PBEsol run on Cu2TlSe2 in I4/mmm, +2.4% biaxial strain in the (100) plane finished: D(E) averaged from about 0.2 eV below to about 0.2 eV above E_F = 0.443 states/eV per atom, energy relative to the unstrained structure = 4.897 meV/atom, average of the two in-plane principal stresses (tension taken as positive) = 1.723 GPa
LAK run on Ni₂P₂Y in I4/mmm finished: D(E) averaged from about 0.2 eV below to about 0.2 eV above E_F = 0.301 states/eV per atom
PBE+D2 run on NiO₃Sc in P4mm, at 3 GPa finished: D(E) averaged from about 0.2 eV below to about 0.2 eV above E_F = 0.280 states/eV per atom
PBE run on ReS₄W in P6̄m2 finished: D(E) averaged from about 0.2 eV below to about 0.2 eV above E_F = 0.513 states/eV per atom, spin polarisation near the Fermi level = 20.46 %, maximum local spin moment = 0.427 Bohr magnetons
LDA run on FeMnPd₆ in P4/mmm finished: D(E) averaged from about 0.2 eV below to about 0.2 eV above E_F = 0.730 states/eV per atom, spin polarisation near the Fermi level = -10.53 %, maximum local spin moment = 3.905 Bohr magnetons
PBE run on N₃NbTiZr in P3m1 finished: D(E) averaged from about 0.2 eV below to about 0.2 eV above E_F = 0.419 states/eV per atom
r2SCAN run on MoNbP₃Ta in P3m1 finished: D(E) averaged from about 0.2 eV below to about 0.2 eV above E_F = 0.365 states/eV per atom
PBE run on AsBGaSb in P3m1 finished: D(E) averaged from about 0.2 eV below to about 0.2 eV above E_F = 0.396 states/eV per atom, avg. Fermi velocity v_F = 8.523 10⁵ m/s
optB88-vdW run on L12 FePt3 in Pm-3m (remark: not the ground state) finished: D(E) averaged from about 0.2 eV below to about 0.2 eV above E_F = 1.101 states/eV per atom, avg. Fermi velocity v_F = 3.080 10⁵ m/s, spin polarisation near the Fermi level = -34.76 %, maximum local spin moment = 3.277 Bohr magnetons; vs experiment: ordered moment = 3.3 μB (Cu3Au type, for Fe, 0 K, saturation moment)
PBE run on Ru₂Si₄TaTi in P2/m, in the TiTaNi₂Si₄ lattice finished: D(E) averaged from about 0.2 eV below to about 0.2 eV above E_F = 0.637 states/eV per atom
PBEsol run on Pd2GeIn in C222 finished: D(E) averaged from about 0.2 eV below to about 0.2 eV above E_F = 0.489 states/eV per atom, avg. Fermi velocity v_F = 5.804 10⁵ m/s
revPBE run on BrOV, two-dimensional structure finished: D(E) averaged from about 0.2 eV below to about 0.2 eV above E_F = 0.834 states/eV per atom, spin polarisation near the Fermi level = 100 %, mean 2D Young's modulus = 76.65 N/m, maximum local spin moment = 1.960 Bohr magnetons
r2SCAN run on NTiZr in Cmmm finished: D(E) averaged from about 0.2 eV below to about 0.2 eV above E_F = 0.487 states/eV per atom
WC run on Co₂Mn₃Ni in P4/mmm finished: D(E) averaged from about 0.2 eV below to about 0.2 eV above E_F = 0.816 states/eV per atom, spin polarisation near the Fermi level = 57.69 %, maximum local spin moment = 3.195 Bohr magnetons
PBEsol run on AgFeLiTe₂ in C2/m (remark: not the ground state) finished: D(E) averaged from about 0.2 eV below to about 0.2 eV above E_F = 0.924 states/eV per atom, spin polarisation near the Fermi level = -68.45 %, maximum local spin moment = 2.856 Bohr magnetons
PBEsol run on PtPdGeSi in Pmn21 finished: D(E) averaged from about 0.2 eV below to about 0.2 eV above E_F = 0.245 states/eV per atom
SCAN run on NW in F4̄3m finished: D(E) averaged from about 0.2 eV below to about 0.2 eV above E_F = 0.891 states/eV per atom, avg. Fermi velocity v_F = 4.823 10⁵ m/s
r²SCAN+rVV10 run on hexagonal GePd₂ in P6̄2m, biaxially strained by +1.5% in the (0001) plane finished: D(E) averaged from about 0.2 eV below to about 0.2 eV above E_F = 0.210 states/eV per atom
LDA run on ordered In₀.₅Al₀.₅BSb₂ in Cm, biaxially strained by -3% in the (001) plane finished: D(E) averaged from about 0.2 eV below to about 0.2 eV above E_F = 0.148 states/eV per atom
PBEsol run on SnGe in I-4m2, at 4 GPa finished: D(E) averaged from about 0.2 eV below to about 0.2 eV above E_F = 0.404 states/eV per atom, avg. Fermi velocity v_F = 13.02 10⁵ m/s
PBEsol run on ordered GaP₀.₇₅As₀.₂₅ in R3̄m, in the In₄P₃As lattice finished: D(E) averaged from about 0.2 eV below to about 0.2 eV above E_F = 0.503 states/eV per atom
PBEsol run on GeNiPtSi in P2₁/m, biaxially strained by -2.25% in the (100) plane, cell otherwise fixed finished: D(E) averaged from about 0.2 eV below to about 0.2 eV above E_F = 0.321 states/eV per atom
optB86b-vdW run on Hf2TiNiSi4 in Pm, +5.4% shear strain between [100] and [010] finished: D(E) averaged from about 0.2 eV below to about 0.2 eV above E_F = 0.565 states/eV per atom
PBEsol run on NbP in P6̄m2, biaxially strained by -1.5% in the (101̄0) plane finished: D(E) averaged from about 0.2 eV below to about 0.2 eV above E_F = 0.298 states/eV per atom, avg. Fermi velocity v_F = 3.277 10⁵ m/s, energy relative to the unstrained structure = 8.710 meV/atom, average of the two in-plane principal stresses (tension taken as positive) = -5.617 GPa
TPSS run on As₂RuSn in R3m, at 2 GPa finished: D(E) averaged from about 0.2 eV below to about 0.2 eV above E_F = 0.585 states/eV per atom, avg. Fermi velocity v_F = 4.777 10⁵ m/s
PBEsol run on CsLa2CAs in P4mm, on the lattice of CsY2CAs finished: D(E) averaged from about 0.2 eV below to about 0.2 eV above E_F = 0.589 states/eV per atom
PBEsol run on omega-Ti finished: D(E) averaged from about 0.2 eV below to about 0.2 eV above E_F = 0.963 states/eV per atom, avg. Fermi velocity v_F = 2.350 10⁵ m/s, Hill shear modulus = 64.24 GPa, Hill Young's modulus E_H = 163.7 GPa, E − E_hcp = -13.94 meV/atom, VRH Poisson's ratio = 0.274; vs experiment: shear modulus = 60 GPa (polycrystal, resonant ultrasound), Young's modulus = 152 GPa (polycrystal, resonant ultrasound); Ti (P63/mmc): Poisson's ratio = 0.32 (298 K)
RPBE run on LaMnSi₂ in Cmcm, biaxially strained by +3.6% in the (100) plane finished: D(E) averaged from about 0.2 eV below to about 0.2 eV above E_F = 0.398 states/eV per atom, spin polarisation near the Fermi level = -8.49 %, maximum local spin moment = 2.016 Bohr magnetons; vs experiment: unstrained LaMnSi2 (TbFeSi2 type, Cmcm): ordered moment = 2.07 μB (for Mn, neutron diffraction)
r2SCAN run on LaFePtSn2 in I-4m2 finished: D(E) averaged from about 0.2 eV below to about 0.2 eV above E_F = 0.408 states/eV per atom, spin polarisation near the Fermi level = -4.87 %, maximum local spin moment = 2.819 Bohr magnetons
PBE run on Fe3Pt2Ni5 in C2/m, +3% biaxial strain in the (001) plane (remark: doubtful) finished: D(E) averaged from about 0.2 eV below to about 0.2 eV above E_F = 1.196 states/eV per atom, spin polarisation near the Fermi level = -68.61 %, energy relative to the unstrained structure = 13.88 meV/atom
PBE+D3(BJ) run on ordered In₀.₅Al₀.₅Bi in P3m1 (remark: doubtful) finished: D(E) averaged from about 0.2 eV below to about 0.2 eV above E_F = 0.037 states/eV per atom
LDA (VWN) run on Al₂ScTa in Pmn2₁ finished: D(E) averaged from about 0.2 eV below to about 0.2 eV above E_F = 0.645 states/eV per atom